Computed values

K2ClBr (space group R-3m), neutral Cl vacancy (V_{Cl}), 28-atom supercell | GGA-PBEsol | computed largest energy gap near the Fermi level: 3.585 eV | computed electronic gap between occupied and empty levels: 0.117 eV
WP, (100) slab, ~9 Å thick, outermost P replaced by C | PW91 | near-Fermi-level density of states (DOS, window half-width ≈ 0.2 eV): 0.618 states/eV per atom
Al2Cu (space group P-3m1), neutral Cu interstitial (Cu_{i}), +2% equibiaxial strain in (0001) ∥ cubic {111}, supercell size: 27 atoms, μ at the Al-rich limit | SCAN (remark: doubtful: it includes the strain energy of another functional's geometry) | E_f: 1.42 eV
Pb6SSe2Te3 (space group C2/m), (010) surface, 19.9 Å film | GGA-PBE | computed bandgap: 0.42 eV
InB2N3, neutral N vacancy in a sheet, 24-atom cell | GGA-PBE (remark: doubtful) | conduction band minimum below the vacuum level: 3.28 eV
MoReS4 (space group Pm), 2D slab, 1-layer slab | rev-vdW-DF2 | cleavage energy: 0.46 J/m^2
Hf2ZrS2Se4 (space group P3m1), As substituting for Se (site 3 of 4), 1 in 16 | PBE+D3(BJ) | length of lattice vector a: 3.678 Å | lattice parameter c: 17.75 Å | mean dopant–neighbour distance over the 3 closest atoms: 2.659 Å | ΔV_atom/V_atom: -1.166 %
YSc4InN6 (space group Cm), Ti incorporated on the Sc sublattice (Ti_{Sc}) (site 3 of 4), sublattice concentration 1/8 | GGA-PBE (remark: doubtful: it includes the strain energy of another functional's geometry) | ΔE_sub: 0.81 eV
Zr4Se5S3 (space group P1) | PET-MAD-S 1.6 (machine-learned potential) | atomic volume: 22.8 Å3/atom
In2GaSb3 (010) (space group Imm2), slab thickness = 13.8 Å | PW91 | γ_surf: 0.41 J/m^2
rock salt ZrC | SevenNet-0 (machine-learned potential) | formation energy per atom: -0.86 eV atom⁻¹ [measured: formation enthalpy = -0.9416 eV/atom (B1, 298 K)]
poitevinite (H2CuSO5), 2D slab, 1-layer slab | PBE+D3(BJ) | conduction band minimum below the vacuum level: 6.26 eV
Hf4CN3 (space group I4/mmm), neutral Hf vacancy (next to 2 C and 4 N), 32-atom cell, from the pure elements | r²SCAN | E_f: 3.59 eV
InN (11-20), slab thickness = 3.6 Å | PBE+D3(BJ) | conduction band minimum below the vacuum level: 4.41 eV [measured: InN (P63mc): electron affinity = 5.8 eV (approximate value)]
Sr6Ca5La3 (space group Pm) | GGA-PBEsol | atomic volume: 43.5 Å3/atom
WMoSe4 (space group Pmmn), sheet, 2 layers | r2SCAN+rVV10 | computed bandgap: 1.38 eV [measured: Mo0.5W0.5Se2 (monolayer, P63/mmc): optical gap = 1.57 eV (monolayer, 300 K, photoluminescence)]
Cd2ZnS2Se (010) (space group Imm2), slab thickness = 18.2 Å | GGA-PBE (remark: doubtful: it includes the strain energy of another functional's geometry) | γ_surf: 0.36 J/m^2
HfTi2N3 (space group P-3m1), (10-10) surface, 5.3 Å film | AM05 (remark: doubtful: it includes the strain energy of another functional's geometry) | γ_surf: 3.03 J/m^2
BaMgC2O6 (11-20) (space group R-3m), slab thickness = 10.1 Å | GGA-PBEsol | conduction band minimum below the vacuum level: 2.73 eV
TiMo (space group Cmmm) | GGA-PBE | atomic volume: 16.0 Å3/atom
Rh3Si2 (0001) (space group P-3m1), slab thickness = 20.2 Å | PET-OMat-S (machine-learned potential) | γ_surf: 1.66 J/m^2
NiAl3 (010) (space group P2_1/m), slab thickness = 8.6 Å | WC (remark: doubtful: it includes the strain energy of another functional's geometry) | γ_surf: 1.26 J/m^2
CsLaSi4 (space group C222_1) | GGA-PBE (remark: doubtful: it includes the strain energy of another functional's geometry) | formation energy per atom: -0.10 eV atom⁻¹
TiNbSiGe (010) (space group Cm), slab thickness = 3.6 Å | revPBE | work function: 3.85 eV